Simulation summary

Ni3MnGe2 in P2_1/m; DFT (r2SCAN); net magnetization 0.00 μB/atom
Fe2SiO4(11-26) in R3m; DFT (r2SCAN) (remark: may be polar); E_surf 1.41 J/m2
GdNa3I6 in C2; r2SCAN+rVV10; bulk modulus B 13 GPa
Ca2NF in I4_1/amd; hybrid DFT (HSE06); computed minimum direct band gap 3.11 eV; theoretical density 3.04 g/cc; energy relative to competing phases -58 meV/atom
KCdB3O6 in C2/c; DFT (r2SCAN); mean atomic volume 13.0 Å^3/atom [observed: volume 12.95 Å³/atom (298 K, diffraction)]
Mg2TiIr5B2 in P4/mbm, (100) surface; DFT (r2SCAN); CO adsorption energy using the regularized-restored SCAN (r²SCAN) functional -2.228 eV
M-fergusonite NbErO4; DFT (r2SCAN); theoretical density 7.48 g/cc; energy relative to competing phases -112 meV/atom
HgRh2Ca5 in I4/mcm; DFT (r2SCAN); maximum atomic magnetic moment μ_max 0.21 μB; magnetisation μ_0M 0.06 T; absolute spin polarisation at the Fermi level 14 %; ferromagnetic stabilization energy relative to the lowest competing magnetic order 11 meV per magnetic atom
Cu7Ge in Pmmn; DFT (r2SCAN); net magnetization 0.00 μB/atom
Zr32C31(100) in Pm-3m; DFT (r2SCAN); E_surf 1.68 J/m2
Ca2Rh3Si5 in C2/c, (31-1) surface; DFT (r2SCAN); E_surf 1.37 J/m2
Pd5CeAs in P4/mmm; DFT (r2SCAN); theoretical density 10.19 g/cc; energy relative to competing phases 41 meV/atom; energy of cohesion 4.54 eV per atom; electronic density of states at the Fermi level N(E_F) 1.01 per eV per atom
Ag3AsSe4 in Pmn2_1, shells: Ag 4d Se 4p; PBEsol-1/2 on Ag 4d and Se 4p; offset of the lowest direct bandgap above the fundamental bandgap in PBEsol-1/2 with the self-energy correction on silver 4d and selenium 4p 0.12 eV
AlRhPr(112) in Pnma; DFT (r2SCAN); E_surf 1.24 J/m2
Nb5Ba3O15 in P4/mbm, neutral O vacancy defect (Vac_O), O-rich; DFT (r2SCAN); defect formation enthalpy ΔH_f 5.36 eV
YSb3Te6(10-1) in P2_1/m; r2SCAN+rVV10; valence band maximum below the vacuum level 4.31 eV